Q: What does HSE06+D3(BJ) give for CH5NO2 (Pc)?
A: The calculated smallest direct gap is 6.981 eV.

Q: What does HSE06 hybrid DFT give for SrTiCl6 (R-3m)?
A: The calculated smallest direct gap is 3.578 eV.

Q: What does SOGGA11 give for GeO6SnTi (P312)?
A: The calculated smallest direct gap is 2.838 eV.

Q: What does M11 give for Au2Rb2SSe3 (Amm2)?
A: The calculated smallest direct gap is 6.212 eV.

Task: estimate the HSE06 hybrid DFT result for BiNa2Te4Y (P2/m) (ε_biax = +2% in the (100) plane).
Answer: calculated smallest direct gap 1.982 eV

Q: What does HSE06+D3(BJ) give for 1T-germanium disulfide (P-3m1)?
A: The calculated smallest direct gap is 2.081 eV.

Q: What does r2SCAN+D4 give for wurtz-stannite Cu2MgS4Si (ε_biax = +1.5% in the (001) plane)?
A: The calculated smallest direct gap is 2.112 eV.
When unstrained Cu2MgS4Si (Pmn21) is measured, the band gap is 3.2 eV (powder, UV/Vis/NIR diffuse reflectance).

Task: estimate the DD-RSH-CAM result for Ge3O4 (P2_1/c) (uniaxial [001] strain of +1.5%).
Answer: calculated smallest direct gap 3.973 eV

Q: What does B1WC give for As2Ge2Te5 (P-3m1) (ε_biax = -1.6% in the (10-10) plane) (remark: doubtful)?
A: The calculated smallest direct gap is 0.816 eV.

Task: estimate the HSE06 hybrid DFT result for hexagonal diamond Si (P63/mmc) (+4.5% shear strain between [1-100] and [0001]).
Answer: calculated smallest direct gap 1.594 eV, energy relative to the unstrained cell 6.837 meV/atom and shear stress 2.419 GPa
In experiments on unstrained Si (phase not stated), the smallest direct gap is 3.4 eV (4.2 K, at the Γ point).

Q: What does DFT (PBEsol) give for Mg3S2Se4Zn3 (Cm) (+2% axial strain along [010] at fixed cross-section)?
A: The calculated smallest direct gap is 1.867 eV.

Q: What does evGW0@r2SCAN give for monoclinic zirconia (P2_1/c)?
A: The calculated smallest direct gap is 5.495 eV.
Experimentally, ZrO2 (P21/c) has a smallest direct gap of 5.3 eV (monoclinic, electron energy loss spectroscopy).

Q: What does HSE06 hybrid DFT give for Cd4Pb2Se5Te (P3m1) (pressurized to 0.5 GPa)?
A: The calculated smallest direct gap is 0.972 eV.

Q: What does revPBE0 give for TlPS3 (Immm) (on the lattice of CsPS3)?
A: The calculated smallest direct gap is 3.731 eV.

Q: What does HSE06 hybrid DFT give for As2O7Sc2Sr (R32)?
A: The calculated smallest direct gap is 5.624 eV.

Task: estimate the MS-B86bl result for ScAlPAs (R3m).
Answer: calculated smallest direct gap 1.814 eV

Task: estimate the DD-RSH-CAM result for wurtzite ZnS (P63mc) (-1% biaxial strain in the (10-10) plane).
Answer: calculated smallest direct gap 4.060 eV
Measurements on unstrained ZnS (2H, P63mc) find a band gap of 3.91 eV (2 K, gap at Gamma).

Q: What does HSE06 hybrid DFT give for CsK2RbAu2P2 (Pm) (-2% biaxial strain in the (001) plane)?
A: The calculated smallest direct gap is 1.456 eV, the energy relative to the unstrained cell is 1.590 meV/atom and the mean in-plane stress, positive in tension is -0.411 GPa.

Task: estimate the DD-r2SCANH result for zirconium molybdate (C2/m).
Answer: calculated smallest direct gap 5.496 eV

Task: estimate the DFT (PBEsol) result for Cl6CsPbTl (P312) (+2% (11-20) biaxial strain, out-of-plane dimension fixed).
Answer: calculated smallest direct gap 2.204 eV

Q: What does r2SCAN meta-GGA give for zinc-blende boron phosphide (F-43m) (-3.6% axial strain along [001] at fixed cross-section)?
A: The calculated smallest direct gap is 3.312 eV.
Experimentally, BP (F-43m) has a smallest direct gap of 4.25 eV (film, photo- and electroreflectance).

Task: estimate the HSE06 hybrid DFT result for MgPb2SnTe4 (P2/m).
Answer: calculated smallest direct gap 0.718 eV and hole mass (harmonic mean over directions) 0.072 m_e

Task: estimate the HSE06 hybrid DFT result for CsRbSeZn (F-43m).
Answer: calculated smallest direct gap 2.635 eV

Q: What does HSE06 hybrid DFT give for Ca3S2SrTe2 (Cmmm)?
A: The calculated smallest direct gap is 2.731 eV.